Simulation summary

Zr5Sn2C3 in #166
functional: DFT-r2SCAN
average volume per atom: 17.1 Å^3/atom

Ba24Sr11AlO36 in #6
functional: r2SCAN0
average volume per atom: 19.7 Å^3/atom

Y3Fe2Ru4 in #2
functional: r2SCAN+rVV10
average volume per atom: 17.2 Å^3/atom

Sr3In3Al2 in Cmcm
functional: DFT-r2SCAN
average volume per atom: 29.5 Å^3/atom

SrPd6Sb4 in P-6m2
functional: DFT-r2SCAN
average volume per atom: 19.9 Å^3/atom

MgZn3Se4 in I-42m
functional: DFT-r2SCAN
average volume per atom: 23.6 Å^3/atom

melilite-type Ba2CuGe2O7
functional: DFT-HSE06
average volume per atom: 16.4 Å^3/atom

WNi3 in #59
functional: DFT-PBEsol
average volume per atom: 11.5 Å^3/atom

LaSb in #123
functional: r2SCAN+rVV10
average volume per atom: 30.0 Å^3/atom
lab value: LaSb (Fm-3m): volume 34.35 Å³/atom (diffraction)

Ag2ZnSnS4 in I-4
functional: r2SCAN+rVV10
average volume per atom: 22.6 Å^3/atom

Ag24S8BrF7 in #146
functional: DFT-r2SCAN
average volume per atom: 19.1 Å^3/atom

GdTe3 in #63
functional: r2SCAN+rVV10
average volume per atom: 30.3 Å^3/atom

Fe5Pt6Ge in #71
functional: DFT-r2SCAN
average volume per atom: 14.1 Å^3/atom

La23Mg4Ir7 in P63mc
functional: DFT-r2SCAN
average volume per atom: 30.8 Å^3/atom

Sc24Ge8N16F in P-6m2, no spin
functional: DFT-r2SCAN
average volume per atom: 13.9 Å^3/atom

h-ScRuSi
functional: DFT-r2SCAN
average volume per atom: 15.3 Å^3/atom